## monoclinic SnGa4Se7 (Pc), -1% uniaxial strain along [001]
HSE06@PBE results
calculated band gap: 2.4 eV
expt.: unstrained SnGa4Se7 (Pc): band gap = 2.55 eV

## orthorhombic CuGaAsCl (I2_12_12_1)
HSE06 results
remark: doubtful: the step to a band edge, which was taken from another method's bands, may not hold here
calculated band gap: 1.2 eV

## Sn2STe, sheet, +1% biaxial strain in its plane
LAK results
calculated band gap: 0.9 eV

## Ni4Ag5Sn3 (P3m1)
PBE results
calculated band gap: 0.0 eV

## orthorhombic CaIrO3 (Cmcm)
HSE03 results
calculated band gap: 0.0 eV
expt.: band gap = 0.34 eV (post-perovskite, resistivity)

## monoclinic In2GaAlAs4 (Cm)
HSE06@PBE results
calculated band gap: 1.0 eV

## tetragonal CrOsHgZn (P4mm), at 8 GPa
LAK results
calculated band gap: 0.0 eV

## tetragonal Rb2PbCdCl6 (P4/mmm), at 4.5 GPa
HSE06@PBE results
calculated band gap: 1.3 eV

## cubic GeS (F-43m)
r2SCAN results
remark: doubtful: so small a gap may close between the k-points
calculated band gap: 0.0 eV
expt.: GeS (orthorhombic, Pnma): band gap = 1.8 eV

## columbite TiO2
r2SCAN results
calculated band gap: 3.2 eV
expt.: TiO2 (Pbcn): band gap = 3.18 eV (powder, nanostructure, valence-loss EELS and UV-VIS diffuse reflectance)

## orthorhombic Bi2Se3 (Pnma), -0.8% biaxial strain in the (010) plane
HSE06@PBE results
calculated band gap: 1.3 eV
expt.: unstrained Bi2Se3 (quintuple-layer structure, R-3m): band gap = 0.3 eV (ARPES)

## hexagonal RuAg (P-6m2), on the lattice of CoAg
PBE results
calculated band gap: 0.0 eV